Calculated properties

Crystal & Symmetry & System & Theory & Remark & Result & lab value \\
\hline
PbSi$_4$CGe$_4$ & R3m, no. 160 & - & PET-MAD-S 1.6 (machine-learned potential) & - & lowest q = 0 optical phonon frequency ν$_{opt}$ (minus sign if imaginary) 24.76 cm-1 & - \\
trigonal elemental selenium & P3$_1$21, no. 152 & - & r2SCAN meta-GGA & without LO-TO splitting & highest Γ-point phonon frequency 243 cm-1 & highest zone-centre phonon 237 cm⁻¹ (trigonal, A1 Raman) \\
Zn$_2$SSe & P3m1, no. 156 & at 3 GPa & r2SCAN+D3(BJ) & without LO-TO splitting & highest Γ-point phonon frequency 355 cm-1 & - \\
ZrAl$_2$PbO$_6$ & R32, no. 155 & - & r2SCAN meta-GGA & - & calculated direct gap E$_g$,dir 3.193 eV & - \\
AlGaInN$_3$ & Cm, no. 8 & - & DFT (PBE) & - & unit cell dimension a 12.23 angstrom; cell parameter along the b axis 3.294 angstrom; cell parameter along the c axis 7.855 angstrom; mass per unit volume 5.514 g/cm3; average nearest-neighbor distance 1.958 angstrom; conventional unit cell angle β 105.1 ° & - \\
Co$_2$MoB$_4$ & Immm, no. 71 & - & r2SCAN meta-GGA & - & N(E) within ~0.2 eV of E$_F$ 0.257 states/eV per atom & - \\
zinc tin nitride & R-3m, no. 166 & - & PBE0@PBE & - & calculated direct gap E$_g$,dir 2.245 eV & - \\
CeAsO & P4/nmm, no. 129 & - & DFT (PBE) & - & electron spin polarization in an energy window around E$_F$ 74.02 %; largest single-site spin moment (m$_{max}$) 0.615 μB & - \\
Mg$_4$STe$_3$ & P-4m2, no. 115 & -0.75% biaxial strain in the (001) plane & optB88-vdW & without LO-TO splitting & highest Γ-point phonon frequency 319 cm-1 & - \\
Ni$_5$PtFe$_6$ & P4/mmm, no. 123 & +0.8% uniaxial strain along [110] & DFT (PBE) & - & N(E) within ~0.4 eV of E$_F$ 0.795 states/eV per atom; electron spin polarization in an energy window around E$_F$ -51.74 %; largest single-site spin moment (m$_{max}$) 2.715 μB; E$_{strain}$ 0.321 meV/atom; axial stress under uniaxial loading (tensile positive) 1.106 GPa & - \\
In$_7$P$_5$As$_2$ & R3m, no. 160 & +2.4% uniaxial strain along [0001], other dimensions held & DFT (PBEsol) & - & average nearest-neighbor distance 2.585 angstrom; minimum first-shell distance around P 2.576 angstrom; longest P bond length in the first coordination shell 2.585 angstrom & - \\
MgZn2O3 & P3m1 & - & HSE06@PBE & - & calculated E$_{gap}$ 3.10 eV & MgZn2O3 (alloy, P63mc): band gap 3.99 eV (film, optical transmission) \\
VTi$_3$O$_8$ & P-4m2, no. 115 & +3% uniaxial strain along [001], other dimensions held & MACE-MPA-0 (machine-learned potential) & - & E$_{strain}$ 5.735 meV/atom; axial stress under uniaxial loading (tensile positive) 5.123 GPa & - \\
NbTaNa$_2$O$_6$ & Pmm2, no. 25 & - & DFT (PBEsol) & doubtful & CBM effective mass 0.41 m₀ & - \\
Cd2HgZn3S6 & P3m1 & - & HSE06@PBE & - & calculated direct gap E$_g$,dir 1.714 eV & - \\
TaBiPb$_2$O$_6$ & I4/m, no. 87 & - & SevenNet-l3i5 (machine-learned potential) & - & ΔE$_f$ -1.72 eV/atom & - \\
Th2SbN2 & I4/mmm & -1% biaxial strain in the (001) plane & CHGNet 0.3.0 (machine-learned potential) & - & mean atomic volume 22.5 A^3/atom & unstrained Th2SbN2 (I4/mmm): volume 22.25 Å³/atom (diffraction) \\
SnCSi$_{14}$ & P-42m, no. 111 & - & DFT (PBEsol) & - & mass per unit volume 2.832 g/cm3; average nearest-neighbor distance 2.233 angstrom; unit cell dimension a 5.368 angstrom; cell parameter along the c axis 10.66 angstrom; ⟨d⟩ from the C site to its 4 NNs 1.981 angstrom & - \\
B2 PdMn & Pm-3m & - & DFT (PBE) & not the ground state & mean atomic volume 15.2 A^3/atom & volume 15.63 Å³/atom (diffraction) \\
Ba7CaSn8O24 & Pm-3m & - & DFT-LDA & doubtful: it includes the strain energy of another functional's geometry & ΔE$_f$ -2.65 eV/atom & - \\
PdPt3Ge4 & Pm & +2.25% biaxial strain in the (010) plane & rVV10 & - & N(E) within ~0.2 eV of E$_F$ 0.279 states/eV per atom & - \\
cubic BZO & Pm-3m, no. 221 & on the lattice of SrZrO3 & DFT (PBE) & doubtful & harmonic mean of the directional hole effective masses 1.192 m₀ & - \\
B$_2$NP & Cm, no. 8 & - & r2SCAN+rVV10 & - & mean atomic volume 9.6 A^3/atom & - \\
YCuOS & R3m, no. 160 & - & DFT (PBEsol) & - & mean atomic volume 15.7 A^3/atom & - \\